Compound  Space group  Case  Method  Atomic volume [A^3/atom]  lab value
monoclinic Ga5Si (gallium silicide)  C2/m  -  r2SCAN meta-GGA  18.9  -
monoclinic Sb2SiSe5  C2/m  -  r²SCAN+rVV10  27.7  -
orthorhombic SrNi4CuSi3 (strontium nickel copper silicide)  Cmcm  -  r2SCAN meta-GGA  14.2  -
cubic intermetallic Co3Ni  Pm-3m  -  r2SCAN meta-GGA  10.7  -
Li2InAlGe2  P-4m2  -  r2SCAN meta-GGA  19.3  -
Na2RuTaO6  P21/c  -  r2SCAN meta-GGA  11.2  -
GeS4  C2  -  r²SCAN+rVV10  25.0  -
Co2PdZn2  P4/nmm  -  r2SCAN meta-GGA  12.7  -
rhombohedral ScWO3 (scandium tungsten oxide)  R-3  -  r²SCAN+U  11.9  -
triclinic TiWO5 (titanium tungsten oxide)  P-1  -  r²SCAN+rVV10  12.9  -
monoclinic ScSb3Te6  P2_1/m  -  r²SCAN+rVV10  33.5  -
monoclinic In7Si2 (indium silicide)  P2_1/c  -  r2SCAN meta-GGA  25.8  -
triclinic Mg3TaO5 (magnesium tantalum oxide)  P1  -  r2SCAN meta-GGA  10.3  -
tetragonal KNb4O5F  P4/mmm  -  r2SCAN meta-GGA  13.2  volume 13.15 Å³/atom (diffraction)
orthorhombic Y2Pt2Te5 (yttrium platinum telluride)  Pna2_1  spin polarisation off  r²SCAN+rVV10  27.9  -
monoclinic Y2CoTi2N5 (yttrium cobalt titanium nitride)  C2/m  -  r2SCAN meta-GGA  11.5  -
tetragonal CsMn8GaGeSe4  P4/mmm  -  r2SCAN meta-GGA  25.2  -
monoclinic TiTa3C (titanium tantalum carbide)  P2_1/m  -  r2SCAN meta-GGA  15.1  -
rhombohedral MgSn2Sb2 (magnesium tin antimonide)  R-3m  -  r²SCAN+rVV10  28.0  -
monoclinic Ta2Se5 (tantalum selenide)  P2_1/m  -  r²SCAN+rVV10  22.3  -
cubic intermetallic HfTaCo2  Fm-3m  -  r2SCAN meta-GGA  15.1  -
tetragonal ZnIn2SnSb4 (zinc indium tin antimonide)  I-4  -  r²SCAN+rVV10  32.9  -
hexagonal RhInSb2 (rhodium indium antimonide)  P6_3/mmc  -  r²SCAN+rVV10  23.7  -
orthorhombic CuNiF7 (copper nickel fluoride)  Imma  -  r2SCAN meta-GGA  11.9  -